Simulation summary

Crystal	Space group	System	Functional	Remark	Result	experiment
cubic perovskite BaSnO$_{3}$	-	-	PBE	-	G$_{H}$ 86.92 GPa; aggregate Young's modulus Y (VRH) 209.5 GPa; C11 226.2 GPa; C12 64.66 GPa; C44 91.26 GPa	shear modulus = 99.9 GPa (cubic, ceramic, 298 K, about 95% dense), Young's modulus = 244 GPa (cubic, ceramic)
Sn2AsPCl2	-	sheet	PBEsol	doubtful	ionization potential (IP) 5.74 eV	-
MoGe (molybdenum germanide)	P2$_{1}$3, no. 198	-	MACE-MPA-0 (machine-learned potential)	-	frequency of the highest optical mode at Γ in the computed cell 256.8 cm-1	-
NbMo2Se4	C2/m	+1% uniaxial strain along [001]	PBE	-	atomic volume 19.5 A^3/atom	-
BiSbSe$_{2}$Te	-	sheet	WC	-	computed smallest direct gap 1.195 eV	-
intermetallic FeCo$_{3}$Ni	Cm, no. 8	-0.75% biaxial strain in the (001) plane	PBEsol	-	atomic volume 10.5 A^3/atom	-
WMoO6	P4cc	-1% biaxial strain in the (001) plane	PBE	-	hole effective mass m$_{h}$* harmonically averaged over directions 1.104 m_0; elastic strain energy 1.311 meV atom⁻¹; mean in-plane stress σ$_{∥}$ (positive = tensile) -1.572 GPa	-
VNbO4	Cmmm	-	PBE	-	magnetization M 0.31 μB/atom	-
intermetallic Li$_{4}$Au$_{2}$InSn	R3m, no. 160	-	PBEsol	-	E$_{f}$ -0.52 eV atom⁻¹	-
Ba$_{3}$WS$_{6}$ (barium tungsten sulfide)	Fm$\bar{3}$m, no. 225	-	PBE	-	atomic volume 29.6 A^3/atom	-
NbBi$_{2}$O$_{6}$ (niobium bismuth oxide)	Pbca, no. 61	-	r2SCAN	-	a 5.398 Å; b 5.433 Å; lattice parameter c 16.77 Å; density ρ 8.198 g cm⁻³; average distance from each atom to its closest neighbor 2.083 Å; shortest Bi nearest-neighbour distance 2.218 Å	a = 5.426, b = 16.656, c = 5.428 Å (295 K, diffraction, on the paper's own axes)
ordered In$_{0.5}$Ga$_{0.5}$Se	-	sheet, +1.5% biaxial strain in its plane	r2SCAN	-	CBM effective mass 0.17 m_0	-
KLaHfNbO6	F-43m	-	r2SCAN	-	computed electronic band gap 0.00 eV	-
LiNbO3-type ZnGeO3	R3c	-	GLLB-SC	-	hole effective mass m$_{h}$* harmonically averaged over directions 3.155 m_0	-
Au$_{4}$InSb (gold indium antimonide)	F$\bar{4}$3m, no. 216	at 4 GPa	PBEsol	-	a 7.771 Å; density ρ 14.50 g cm⁻³; average distance from each atom to its closest neighbor 2.906 Å; shortest Sb nearest-neighbour distance 3.222 Å; distance from Sb to its farthest first-shell neighbor 3.365 Å; volume strain ε$_{V}$ -3.019 %	-
beta-Sn$_{3}$N$_{4}$	-	-	PBE+D3	doubtful: it includes the strain energy of another functional's geometry	E$_{f}$ 0.28 eV atom⁻¹	-
HfTiO4	Pnc2	+1.2% biaxial strain in the (001) plane	PBE	-	CBM effective mass 1.95 m_0	-
intermetallic Au$_{4}$Li	R$\bar{3}$m, no. 166	-1% biaxial strain in the (0001) plane	SevenNet-l3i5 (machine-learned potential)	-	elastic strain energy 2.245 meV atom⁻¹; mean in-plane stress σ$_{∥}$ (positive = tensile) -2.215 GPa	-
MgAlCH	P4/mmm, no. 123	-1.5% uniaxial strain along [110]	RPBE	-	lowest q = 0 optical phonon frequency ν$_{opt}$ (minus sign if imaginary) 186.7 cm-1	-
lithium niobite (LiNbO$_{2}$)	-	-	PBEsol	-	lowest q = 0 optical phonon frequency ν$_{opt}$ (minus sign if imaginary) 70.54 cm-1	-
GeSc$_{2}$SeTe$_{3}$	Imm2, no. 44	+0.8% uniaxial strain along [010]	PBE	-	atomic volume 28.4 A^3/atom	-
H	Cmmm, no. 65	+0.75% shear strain between [010] and [100]	r2SCAN+D3(BJ)	-	elastic strain energy 0.009 meV atom⁻¹; stress in shear 0.010 GPa	-
beta-cristobalite-type GeO$_{2}$	I$\bar{4}$2d, no. 122	-	PBE	-	computed smallest direct gap 3.633 eV	GeO2 (rutile, P42/mnm): band gap = 4.68 eV (10 K, optical absorption)
ordered In$_{0.8}$Ga$_{0.2}$P$_{0.8}$As$_{0.2}$	Cm, no. 8	+2% biaxial strain in the (001) plane	HSE06@PBE	doubtful: the k-mesh, or the interpolation on it, may be too coarse	computed smallest direct gap 1.035 eV	-